DFT-HSE06 gives BeMg₂STe₂ (Imm2, orthorhombic) a calculated lowest direct bandgap of 2.508 eV.

TASK gives ceria (CeO₂) a calculated lowest direct bandgap of 2.508 eV. In experiments on CeO2 (Fm-3m), the smallest direct gap is 3.37 eV (fluorite, powder, diffuse reflectance).

DFT-HSE06 predicts that CdTe (P4₂/mnm, tetragonal) has a calculated lowest direct bandgap of 1.634 eV. Measurements on CdTe (sphalerite, F-43m) find a band gap of 1.5 eV (at Γ).

r²SCANh gives TiGe₂O₆ (P3̄1m, trigonal) a calculated lowest direct bandgap of 3.786 eV.

DFT-HSE06 gives ordered Rb₀.₅K₀.₅ZnSb (P3̄m1, trigonal) a calculated lowest direct bandgap of 1.334 eV.

vdW-DF gives ordered Cs₁.₅K₀.₅AuP (Pm, monoclinic) (on the lattice of Cs3KAg2P2) a calculated lowest direct bandgap of 0.973 eV.

DFT-PBEsol predicts that NaGeP (P3m1, trigonal) has a calculated lowest direct bandgap of 1.518 eV.

DD-RSH-CAM gives CaPS2Br (C2/m) a calculated lowest direct bandgap of 1.534 eV.

DFT-HSE06 gives GaN (P4₂/mnm, tetragonal) a calculated lowest direct bandgap of 3.231 eV. As measured, GaN (P63mc) has a band gap of 3.4 eV (bulk).

DFT-r2SCAN gives ordered ZnSe₀.₅Te₀.₅ (P4̄m2, tetragonal) (+1% uniaxial strain along [001]) a calculated lowest direct bandgap of 1.451 eV. Measurements on unstrained ZnSe0.5Te0.5 (alloy, F-43m) find a band gap of 2.3 eV.

DFT-HSE06 predicts that GaAl2P2As (I-4m2) has a calculated lowest direct bandgap of 2.502 eV.

SCAN predicts that Te₂As₂Se (R3̄m, rhombohedral) has a calculated lowest direct bandgap of 0.566 eV.

HSE03 predicts that Sc2O2Se (P-3m1) has a calculated lowest direct bandgap of 2.732 eV.

RS-DDH predicts that ordered Ba₀.₅Sr₀.₅Te (R3̄m, rhombohedral) has a calculated lowest direct bandgap of 3.282 eV.

HSE06@PBE gives CdAs₂ (I4₁22, tetragonal) (at 1.5 GPa) a calculated lowest direct bandgap of 1.415 eV.

DD-PBE0 gives SbNS2F6 (C2/m) (at 2 GPa) a calculated lowest direct bandgap of 4.836 eV.